formula, space group, system, theory, remark, formation energy [eV atom⁻¹], measured
MnFePtNi, "Pmm2, orthorhombic", -, GGA-PBE, doubtful, -0.14, -
Cu₈O₃S, "P4̄2m, tetragonal", -, r2SCAN+D3(BJ), doubtful: it includes the strain energy of another functional's geometry, -0.34, -
tetragonal tin monoxide, -, started as Cmce (form 2), r2SCAN+rVV10, -, -1.45, formation enthalpy = -285.8 kJ/mol (romarchite)
Au2ClBr, P4/mmm, -, GGA-PBE, -, 0.36, -
cubic perovskite calcium titanate, -, -, r²SCAN, doubtful: it includes the strain energy of another functional's geometry, -3.43, "CaTiO3 (perovskite, Pnma): formation enthalpy = -1658.5 kJ/mol (298 K)"
Bh CoPt, P-6m2, -, r²SCAN, doubtful: it includes the strain energy of another functional's geometry, -0.06, "CoPt (P4/mmm): formation enthalpy = -25 kJ/mol, or -0.13 eV/atom (thermochemical compilation)"
HfWN₂, "P6̄, hexagonal", -, TPSS, doubtful: it includes the strain energy of another functional's geometry, -1.04, -
MgBi2SnO6, Cm, -, DFT-LDA, doubtful: it includes the strain energy of another functional's geometry, -1.67, -
NaBiO2, P4mm, -, GGA-PBEsol, doubtful: it includes the strain energy of another functional's geometry, -1.26, -
LiAuTa₂O₆, "R3, rhombohedral", -, GGA-PBEsol, -, -2.23, -
In6PAs4Sb, R3, -, DFT-LDA, doubtful: it includes the strain energy of another functional's geometry, -0.15, -
Mn₃Fe₃Si₂, "P6̄m2, hexagonal", -, GGA-PBEsol, -, -0.28, -
ordered Hf₀.₂₅Ti₀.₇₅N, "Pm3̄m, cubic", -, GGA-PBEsol, -, -1.88, -
SrCuP, "P6₃/mmc, hexagonal", -, PET-OMat-S (machine-learned potential), -, -0.83, -
PdVGeSi, "Pm, monoclinic", -, GGA-PBEsol, -, -0.38, -
Pb₄SiIBr₃, "P4̄3m, cubic", -, rSCAN, doubtful: it includes the strain energy of another functional's geometry, -0.15, -
bismuth ferrite (BiFeO₃), "R3m, rhombohedral", -, r²SCAN, doubtful: it includes the strain energy of another functional's geometry, -1.36, -
bismuth tantalate (BiTaO₄), "C2/c, monoclinic", -, PW91, -, -2.36, -
GeBi₂In₂Te₇, "P3̄m1, trigonal", -, rev-vdW-DF2, -, -0.21, -
HfMoB₄, "Pmmm, orthorhombic", -, MACE-MPA-0 (machine-learned potential), -, -0.67, -
ZnFeO₂, "P4/mmm, tetragonal", -, PW91, doubtful: it includes the strain energy of another functional's geometry, -1.03, -
lithium bromide (LiBr), "P6₃/mmc, hexagonal", -, PBE+D3(BJ), -, -1.82, "LiBr (NaCl type, Fm-3m): formation enthalpy = -83.9 kcal/mol (298 K)"
CdSe, Fm-3m, -, PET-MAD-S 1.6 (machine-learned potential), -, -0.66, "CdSe (α, P63mc): formation enthalpy = -143.1 kJ/mol (298.15 K, selected value from second and third law evaluations, vapour pressure and EMF)"
As3AlB2N6, Amm2, -, rev-vdW-DF2, -, 0.27, -